revPBE run on rhombohedral ordered InP₀.₅As₀.₅ in R3m, no. 160 finished: calculated band-gap energy = 0.00 eV
PBE run on monoclinic ordered Sn₀.₂₅Si₀.₂₅Ge₀.₅ in Pm, no. 6, -1.5% biaxial strain in the (100) plane finished: calculated band-gap energy = 0.00 eV
HSE03 run on cubic ordered Sr₀.₅Ca₀.₅HfO₃ in Fm3̄m, no. 225 finished: calculated band-gap energy = 5.03 eV
PBEsol run on orthorhombic ordered Hf₀.₇₅Zr₀.₂₅O₂ in Amm2, no. 38, -0.8% biaxial strain in the (100) plane finished: calculated band-gap energy = 4.36 eV
PBE+D3(BJ) run on monoclinic Pt₃Se₈Zr in P2/m, no. 10, +1.6% biaxial strain in the (001) plane, other dimensions held finished: calculated band-gap energy = 0.00 eV
r2SCAN+rVV10 run on β-CoH₂O₂ finished: calculated band-gap energy = 0.00 eV
HSE06@PBE run on monoclinic MgO₈Ta₂Zr in Cm, no. 8 finished: calculated band-gap energy = 5.14 eV
LDA+SOC run on orthorhombic Li₇Sn₂ in Cmmm, no. 65, +1.5% uniaxial strain along [010], other dimensions held finished: calculated band-gap energy = 0.00 eV
HSE06 run on ordered Sn₀.₅Ge₀.₅Sb₂Te₄, ultrathin sheet, +1.6% uniaxial strain in its plane, at right angles to a shortest lattice vector, other dimensions held (remark: doubtful: the k-points may have missed a band edge, or a crossing of bands) finished: calculated band-gap energy = 0.26 eV
PBEsol0 run on orthorhombic ordered Sn₀.₁₂₅Si₀.₈₇₅ in Amm2, no. 38, +2% biaxial strain in the (001) plane finished: calculated band-gap energy = 1.37 eV
LDA run on Cu2SnS3 in Cc, -2.4% uniaxial strain along [010] finished: calculated band-gap energy = 0.00 eV
LDA run on trigonal MoSSe in P3m1, no. 156 finished: calculated band-gap energy = 0.46 eV; vs experiment: MoSSe (P3m1): optical gap 1.68 eV (film, 1 layer, photoluminescence)
HSE06@PBE run on monoclinic Al₃As₄Ga₃P₂ in Cm, no. 8 finished: calculated band-gap energy = 2.09 eV
HSE06@PBE run on monoclinic ordered Ga₀.₇₅Al₀.₂₅P₀.₂₅As₀.₇₅ in Pm, no. 6 finished: calculated band-gap energy = 1.83 eV
AM05 run on monoclinic BiGeMg₁₀ in C2, no. 5 finished: calculated band-gap energy = 0.00 eV
PBE run on tetragonal CNNbZr in P4/mmm, no. 123, +2.4% biaxial strain in the (001) plane finished: calculated band-gap energy = 0.00 eV
r2SCAN run on orthorhombic ordered SrZr₀.₂₅Ti₀.₇₅O₃ in Pmmm, no. 47, -0.5% biaxial strain in the (010) plane finished: calculated band-gap energy = 2.47 eV
PBE+D3(BJ) run on monoclinic O₂SnZn in Pm, no. 6, at 16 GPa finished: calculated band-gap energy = 0.00 eV
LDA run on Mn2FeCo in P4/mmm finished: calculated band-gap energy = 0.00 eV
GLLB-SC run on alpha-cristobalite O₂Si, +2% uniaxial strain along [001], other dimensions held finished: calculated band-gap energy = 9.88 eV; vs experiment: unstrained O2Si (phase not stated): band gap 9.0 eV (300 K)
rSCAN run on MgZnO2 in R-3m, -0.8% biaxial strain in the (0001) plane finished: calculated band-gap energy = 3.17 eV; vs experiment: Mg0.5Zn0.5O (alloy): band gap 4.5 eV (film, metastable solid solution)
PBEsol run on rhombohedral Ir₃O₈W in R3̄, no. 148, +1.2% biaxial strain in the (0001) plane finished: calculated band-gap energy = 0.00 eV
rev-vdW-DF2 run on NbPtS2Se2 in P3m1 finished: calculated band-gap energy = 0.00 eV
HSE06@PBE run on Pb2SnO3 in P21/m, -2.4% uniaxial strain along [100] finished: calculated band-gap energy = 0.95 eV